Compound	Space group	lab value	Theory	Remark	Highest-frequency Γ mode without LO–TO splitting [1/cm]
TiN	-	-	r2SCAN-L	without LO-TO splitting	518
KPb2Cl5	P2_1/c, no. 14	-	r2SCAN-L	it relaxed far from the starting structure; without LO-TO splitting	213
Ruddlesden-Popper Sr2TiO4	I4/mmm, no. 139	highest zone-centre phonon 578 cm⁻¹ (powder, Raman)	r²SCAN	without LO-TO splitting	564
rock-salt NiO	-	highest zone-centre phonon 399 cm⁻¹ (at room temperature, by infrared reflectivity, on a single crystal)	GGA-PBE	without LO-TO splitting	330
tiemannite (HgSe)	-	highest zone-centre phonon 132 cm⁻¹ (far-infrared reflectivity)	PET-OMat, harmonic, on a structure that the potential relaxed and DFT didn't	without LO-TO splitting	115
V2AlC MAX phase	P6_3/mmc, no. 194	-	MS2	without LO-TO splitting	711
SrFe2As2	I4/mmm, no. 139	highest zone-centre phonon 264 cm⁻¹ (tetragonal ThCr2Si2 type, 300 K, polarized Raman scattering)	LAK	without LO-TO splitting	245
calcite-type FeBO3	-	-	vdW-DF3-opt2	without LO-TO splitting	1159
Cs2SnI6	Fm-3m	-	vdW-DF3-opt2	without LO-TO splitting	154
xenotime TmPO4	-	highest zone-centre phonon 1061 cm⁻¹ (295 K, micro-Raman)	GGA-PBEsol	without LO-TO splitting	1048
RbCoF3	Pm-3m, no. 221	highest zone-centre phonon 372.6 cm⁻¹ (infrared reflectivity fit)	rev-vdW-DF2	without LO-TO splitting	365
wurtzite CdSe	P63mc	-	SCAN	without LO-TO splitting	189
wurtzite GaN	P63mc	highest zone-centre phonon 692 cm⁻¹ (300 K, inelastic x-ray scattering)	revPBE+D3	without LO-TO splitting	680
rock-salt NaI	-	NaI (Fm-3m): highest zone-centre phonon 115 cm⁻¹ (film, far-infrared transmission)	r2SCAN+D3	without LO-TO splitting	126
ZnO	-	highest zone-centre phonon 551.7 cm⁻¹ (single crystal, 10 K, inelastic neutron scattering)	HSE06+D3	without LO-TO splitting	566
B2 TlCl	-	zone-centre TO phonon 63 cm⁻¹ (infrared reflectivity oscillator fit)	vdW-DF2	without LO-TO splitting	43
rock-salt CaS	Fm-3m	highest zone-centre phonon 229 cm⁻¹ (single crystal, infrared reflection)	PET-OMat, harmonic, on a structure that the potential relaxed and DFT didn't	without LO-TO splitting	217
Ti2InC MAX phase	-	-	HSEsol	without LO-TO splitting	671
cubic AlP	-	zone-centre TO phonon 54.6 meV, or 440 cm⁻¹ (300 K)	revPBE+D3	without LO-TO splitting	453
SbSeI	Pnma, no. 62	SbSeI (Pnma): highest zone-centre phonon 207 cm⁻¹ (film, Raman)	rVV10	without LO-TO splitting	195
InP	-	highest zone-centre phonon 302 cm⁻¹ (zinc blende, confocal micro-Raman)	r2SCAN0	without LO-TO splitting	307
NaCl-type LiBr	-	LiBr (Fm-3m): highest zone-centre phonon 170 cm⁻¹ (film, far-infrared transmission)	rVV10	without LO-TO splitting	158
zero-dimensional perovskite Cs4PbBr6	R-3c, no. 167	Cs4PbBr6 (R-3c): highest zone-centre phonon 126 cm⁻¹ (film, Raman spectroscopy)	r2SCAN+D4	without LO-TO splitting	123
scheelite-type BaWO4	I4_1/a, no. 88	highest zone-centre phonon 926 cm⁻¹ (scheelite, single crystal, 300 K, Raman scattering)	PET-OMAD, harmonic, on a structure that the potential relaxed and DFT didn't	without LO-TO splitting	910
sulvanite Cu3VS4	P-43m, no. 215	-	vdW-DF-cx	without LO-TO splitting	441
honeycomb Li2IrO3	-	highest zone-centre phonon 640 cm⁻¹ (powder, micro-Raman)	vdW-DF-cx	without LO-TO splitting	599
Be	P6_3/mmc, no. 194	-	BEEF-vdW	without LO-TO splitting	708
ceria (CeO2)	-	highest zone-centre phonon 465 cm⁻¹ (fluorite)	BLYP	without LO-TO splitting	408
ZnAl2O4 spinel	Fd-3m, no. 227	highest zone-centre phonon 758 cm⁻¹ (single crystal, Raman)	PBE0	without LO-TO splitting	786
RbClO3	R3m	-	B3LYP	without LO-TO splitting	943
alpha-KHF2	I4/mcm, no. 140	highest zone-centre phonon 1450 cm⁻¹ (infrared absorption between 90 and 293 K)	r2SCAN+D4	without LO-TO splitting	1370
rock-salt KBr	Fm-3m, no. 225	KBr (Fm-3m): highest zone-centre phonon 115 cm⁻¹ (film, far-infrared transmission)	r2SCAN+D4	without LO-TO splitting	119